First-principles data

Within r2SCAN meta-GGA, tetragonal CaSO4 (I4_1/amd) is found to have an atomic volume of 12.4 Å^3/atom. As measured, CaSO4 (Cmcm) has a volume of 12.73 Å³/atom (diffraction).